Q: What does r2SCAN give for CrLa₃N₅ (space group I4/mcm, tetragonal)?
A: The elastic bulk modulus is 140 GPa.

Task: estimate the r2SCAN result for Hf5Al3 (space group P63/mcm).
Answer: elastic bulk modulus 117 GPa

Q: What does r2SCAN give for Ta₂Ba₃O₈ (space group R-3m, rhombohedral)?
A: The elastic bulk modulus is 71 GPa.

Q: What does r2SCAN give for perovskite strontium tantalum oxynitride (remark: In frozen waves, with the same functional and other k-points, the mode nearest to the one at 62i cm⁻¹ lies at 44i, so that frequency is doubtful)?
A: The elastic bulk modulus is 192 GPa.

Q: What does r2SCAN+U give for CrSrF₆ (space group C2/m, monoclinic)?
A: The elastic bulk modulus is 68 GPa.

Task: estimate the r2SCAN+U result for FeBi₃O₆ (space group Cmc2₁, orthorhombic).
Answer: elastic bulk modulus 50 GPa

Q: What does r2SCAN give for Ta₃TiN₄ (space group Pm-3m, cubic)?
A: The elastic bulk modulus is 339 GPa.

Q: What does r2SCAN give for Sn₃La₅C (space group P6₃/mcm, hexagonal) (remark: In frozen waves, with the same functional and other k-points, the mode nearest to the one at 22 cm⁻¹ lies at 34, so that frequency is doubtful)?
A: The elastic bulk modulus is 56 GPa.

Task: estimate the r2SCAN+U result for WTaO₅ (space group C2/c, monoclinic).
Answer: elastic bulk modulus 218 GPa

Task: estimate the r2SCAN result for SmAsSe (space group P4/nmm) (remark: In frozen waves, with the same functional and other k-points, the mode nearest to the one at 254i cm⁻¹ lies at 225i, so that frequency is doubtful).
Answer: elastic bulk modulus 82 GPa

Q: What does r2SCAN give for Ge₂TeSe (space group R-3m, rhombohedral)?
A: The elastic bulk modulus is 57 GPa.
Experiment gives Ge2TeSe (alloy, R3m) a bulk modulus of 43 GPa (synchrotron powder XRD in a diamond anvil cell).

Q: What does r2SCAN+rVV10 give for Sb2SeS2 (space group Pnma)?
A: The elastic bulk modulus is 20 GPa.